First-principles data

1. Co3GaC (space group Pm-3m, no. 221): BLYP (remark: doubtful: the average over energy may be far from the value at the Fermi level itself, and can even change the other way) near-Fermi-level density of states (DOS, window half-width ≈ 0.2 eV) 0.662 states/eV per atom
2. Co2PtAl3 (space group P3m1): GGA-PBEsol near-Fermi-level density of states (DOS, window half-width ≈ 0.2 eV) 0.787 states/eV per atom, DOS spin polarization near E_F -45.97 %, largest atomic spin magnetic moment 1.810 μB, magnetocrystalline anisotropy K per atom (K > 0 for an easy axis) 0.050 meV/atom, magneto-crystalline anisotropy energy (MAE) per volume (positive values favour an easy axis) 0.591 MJ/m³, orbital moment m_orb of the most strongly magnetic element 0.094 μB
3. Mg6SnSiO2 (space group P4/mmm): r²SCAN near-Fermi-level density of states (DOS, window half-width ≈ 0.2 eV) 0.060 states/eV per atom, G_VRH 61.31 GPa, VRH-averaged elastic modulus E 148.3 GPa, C11 168.6 GPa, C12 36.37 GPa, C13 48.85 GPa
4. Fe5Co2Ni (space group I4/mmm, no. 139), +2% (001) biaxial strain, out-of-plane dimension fixed: GGA-PBEsol near-Fermi-level density of states (DOS, window half-width ≈ 0.2 eV) 0.874 states/eV per atom, DOS spin polarization near E_F -63.34 %, largest atomic spin magnetic moment 2.695 μB, strain energy per atom 11.73 meV/atom, average in-plane stress (σ_xx + σ_yy)/2 (tensile > 0) 8.531 GPa
5. Co4Rh (space group I4/m): LDA near-Fermi-level density of states (DOS, window half-width ≈ 0.2 eV) 1.736 states/eV per atom, DOS spin polarization near E_F -5.02 %, largest atomic spin magnetic moment 1.443 μB
6. HfV3Pb2C2 (space group P3m1, no. 156): BLYP near-Fermi-level density of states (DOS, window half-width ≈ 0.2 eV) 0.585 states/eV per atom
7. Fe (iron) (space group Fm-3m, no. 225), +1.2% shear, axes [001] and [110]: rVV10 near-Fermi-level density of states (DOS, window half-width ≈ 0.2 eV) 1.484 states/eV per atom, mean Fermi speed 3.790 10⁵ m/s, DOS spin polarization near E_F 3.38 %, largest atomic spin magnetic moment 0.891 μB, strain energy per atom 7.476 meV/atom, shear stress component 2.378 GPa [measured: unstrained Fe (γ, Fm-3m): ordered moment 0.7 μB (for Fe, neutron diffraction)]
8. Ni3In4Sn (space group P4mm, no. 99): WC (remark: doubtful) near-Fermi-level density of states (DOS, window half-width ≈ 0.2 eV) 0.483 states/eV per atom
9. ZrNbSi2Bi2 (space group P4mm, no. 99), +2.4% strain applied along the [001] axis: GGA-PBEsol near-Fermi-level density of states (DOS, window half-width ≈ 0.2 eV) 0.293 states/eV per atom, strain energy per atom 4.747 meV/atom, longitudinal stress in uniaxial tension (+) or compression (−) 3.185 GPa
10. Nb3Co2NiSi3 (space group P3m1): r²SCAN near-Fermi-level density of states (DOS, window half-width ≈ 0.2 eV) 0.355 states/eV per atom
11. TaSi3C2Ge2 (space group P-4m2, no. 115): OFR2 (remark: doubtful) near-Fermi-level density of states (DOS, window half-width ≈ 0.2 eV) 0.354 states/eV per atom
12. NiFe (space group Pm-3m, no. 221): revTPSS near-Fermi-level density of states (DOS, window half-width ≈ 0.2 eV) 1.399 states/eV per atom, DOS spin polarization near E_F -78.89 %, largest atomic spin magnetic moment 2.787 μB [measured: NiFe (alloy, Fm-3m): ordered moment 2.6 μB (for Fe, neutron diffuse scattering)]
13. LiMgCoPb (space group F-43m, no. 216): GGA-PBEsol near-Fermi-level density of states (DOS, window half-width ≈ 0.2 eV) 0.705 states/eV per atom, mean Fermi speed 4.473 10⁵ m/s, DOS spin polarization near E_F -11.17 %, G_VRH 43.80 GPa, VRH-averaged elastic modulus E 110.1 GPa, C11 108.9 GPa
14. V5Ru3 (space group P4/mmm, no. 123), +2.25% (001) biaxial strain, out-of-plane dimension fixed: r²SCAN near-Fermi-level density of states (DOS, window half-width ≈ 0.2 eV) 1.112 states/eV per atom, strain energy per atom 23.60 meV/atom, average in-plane stress (σ_xx + σ_yy)/2 (tensile > 0) 12.11 GPa
15. Mn3Pt (space group Pm-3n, no. 223): PBEsol+SOC near-Fermi-level density of states (DOS, window half-width ≈ 0.2 eV) 1.758 states/eV per atom, largest atomic spin magnetic moment 3.141 μB, maximum magnitude of the site-projected orbital moment 0.040 μB [measured: Mn3Pt (cubic, Pm-3m): ordered moment 3 μB (for Mn, 77 K)]
16. TiTa4Fe5 (space group P4/mmm, no. 123): GGA-PBEsol near-Fermi-level density of states (DOS, window half-width ≈ 0.2 eV) 0.764 states/eV per atom, DOS spin polarization near E_F 69.24 %, G_VRH 76.65 GPa, VRH-averaged elastic modulus E 207.2 GPa, C11 341.5 GPa, C12 175.6 GPa